compound	symmetry	observed	method	B0 [GPa]
scandium hafnium carbide ScHf5C6	C2/m	-	PET-OMat-S (machine-learned potential)	222
Cu3Au-type HfIr3	-	bulk modulus 279 GPa (powder, high-pressure X-ray diffraction)	HSE06	308
zirconium tantalum tungsten silicide Zr2TaWSi2	Pmn21	-	MACE-MPA-0 (machine-learned potential)	189
sodium lithium lead sulfide NaLiPb2S3	Cm	-	HSE06	23
ordered LaIn0.5Ga0.5	Fm-3m	-	PET-OMat-S (machine-learned potential)	49
Y-Ni-Ga compound YNi2Ga	P63/mmc	-	MACE-MPA-0 (machine-learned potential)	86
Mg-Y-Sc compound MgYSc4	P4/mmm	-	PET-OMat-S (machine-learned potential)	46
Sn4SiCGe4	P1	-	PET-MAD-S 1.6 (machine-learned potential)	68
Hf4MoPd	P4/mmm	-	PBEsol	144
Fe3Co6Ni2Pd4	Cm	-	MACE-MPA-0 (machine-learned potential)	172
Hf5NbFe4	P4/mmm	-	PET-OMat-S (machine-learned potential)	157
Ru-Cu-Al compound Ru2CuAl3	P4/mmm	-	PBEsol	181
Mn-Al compound MnAl5	P-62m	-	PET-OMat-S (machine-learned potential)	106
lanthanum tin oxide LaSnO	P4/nmm	-	HSE06	66
YScCS	P63mc	-	PET-OMat-S (machine-learned potential)	111
Ti3VC2N2	C2/m	-	PBEsol	295
ordered SrIn0.5Ga1.5O4	R-3m	-	r2SCAN	145
V-Mo-Ir compound VMoIr6	P-6m2	-	MACE-MPA-0 (machine-learned potential)	369
zinc-blende InP	F-43m	bulk modulus 71 GPa (from measured elastic constants)	PBEsol	66
ordered Zn0.5Hg0.5Se	Cm	-	Stillinger-Weber (force field)	59
tantalum niobium gallium nitride Ta2NbGaN	Cmc21	-	r2SCAN	236
Sr-Ni compound Sr2Ni3	Immm	-	PET-OMat-S (machine-learned potential)	51
Zr-Ni-Al compound ZrNi5Al4	P4/mmm	-	PET-OMat-S (machine-learned potential)	150
Fe-Co compound FeCo3	I4/mmm	-	r2SCAN	200